{"formula": "PbHfO3", "sg": "Pbam", "xc": "r²SCAN", "low-frequency dielectric constant": 82.6, "expt.": "static permittivity = 120 (powder, dielectric measurement at room temperature)"}
{"formula": "monoclinic gallium(II) telluride", "xc": "r²SCAN+D4", "low-frequency dielectric constant": 10.5, "expt.": "static permittivity = 9.66 (monoclinic, in the basal plane)"}
{"formula": "β-Ga2O3", "sg": "C2/m", "xc": "RPBE", "low-frequency dielectric constant": 12.7, "expt.": "static permittivity = 10 (approximate)"}
{"formula": "rutile manganese difluoride", "xc": "revPBE+D3", "remark": "D3 may have made this false", "low-frequency dielectric constant": 9.4}
{"formula": "aragonite calcium carbonate", "xc": "GGA-PBE", "low-frequency dielectric constant": 12.8, "expt.": "static permittivity = 8.67 (aragonite, at 1 MHz)"}
{"formula": "BaO9Te4", "sg": "C2/c", "xc": "revPBE", "low-frequency dielectric constant": 19.5, "expt.": "BaO9Te4 (monoclinic): static permittivity = 17.5 (ceramic, microwave)"}
{"formula": "magnesium niobate", "sg": "Pbcn", "xc": "r²SCAN+D4", "low-frequency dielectric constant": 21.4, "expt.": "static permittivity = 21 (ceramic, 298 K)"}
{"formula": "cubic perovskite BZO", "xc": "PBE0", "low-frequency dielectric constant": 53.7, "expt.": "static permittivity = 43 (perovskite, 298 K)"}